Computed values

Formula & Space group & System & observed & Functional & Volume per atom [A^3/atom] \\
\hline
Na$_2$F & P$\bar{3}$m1, no. 164 & - & - & DFT (PBEsol) & 19.5 \\
Na$_2$Te & Fm$\bar{3}$m, no. 225 & -2.4% (001) biaxial strain & unstrained Na2Te (Fm-3m): volume = 32.42 Å³/atom (diffraction) & DFT (PBEsol) & 30.7 \\
ordered Zn$_{0.5}$Hg$_{0.5}$Te & P$\bar{4}$m2, no. 115 & - & - & PET-OMAD-S (machine-learned potential) & 31.2 \\
ordered Na$_{1.5}$Li$_{0.5}$O & Pn$\bar{3}$m, no. 224 & - & - & PET-OMAD-S (machine-learned potential) & 12.9 \\